Cd3AsI3 in Cm, start: r²SCAN / GW (G0W0@r2SCAN) / calculated band gap: 1.95 eV
RbAuF2 in P4/mmm / r²SCAN / calculated band gap: 2.30 eV
SrIBr in Pnma / HSE / calculated band gap: 4.57 eV [expt.: optical gap 5.7 eV (78 K)]
YZnAsO in P4/nmm / r2SCAN+rVV10 / calculated band gap: 1.59 eV [expt.: band gap 1.9 eV (optical)]
NaCaAs in F-43m / DD-r2SCANH with spin-orbit coupling / calculated band gap: 2.84 eV
Ir2TeI4 in P-1 / r2SCAN+D4 / calculated band gap: 1.19 eV
double perovskite AgCs₂AsCl₆ / HSE / calculated band gap: 2.13 eV
cubic zinc hexafluorozirconate (ZnZrF₆) in #225 / HSE / calculated band gap: 8.69 eV
tetragonal Mn₂Mg₁₂GeO₁₆ in #139 / r2SCAN+U / calculated band gap: 2.73 eV
monoclinic V₂NaSe₄ in #11 / r²SCAN / calculated band gap: 0.00 eV
NaN3 in C2/m / HSE / calculated band gap: 5.35 eV
monoclinic lithium zinc vanadate (LiZnVO₄) in #7 / HSE / calculated band gap: 4.93 eV